{"formula": "Ca₂HfZrO₆", "sg": "No. 123", "xc": "SevenNet-l3i5+D3(BJ) (machine-learned potential)", "volume [Å³ per atom]": 13.9}
{"formula": "tetragonal hafnium(IV) oxide", "case": "+1.5% biaxial strain in the (001) plane", "xc": "rVV10", "volume [Å³ per atom]": 11.7, "experiment": "unstrained HfO2 (P21/c): volume = 11.53 Å³/atom (diffraction)"}
{"formula": "AlB3P4", "sg": "Imm2", "xc": "PBE+D3(BJ)", "volume [Å³ per atom]": 16.8}
{"formula": "β-tridymite silicon(IV) oxide", "sg": "No. 194", "case": "+0.8% uniaxial strain along [0001]", "xc": "Vashishta (force field)", "volume [Å³ per atom]": 17.3, "experiment": "unstrained SiO2 (P63/mmc): volume = 15.23 Å³/atom (diffraction)"}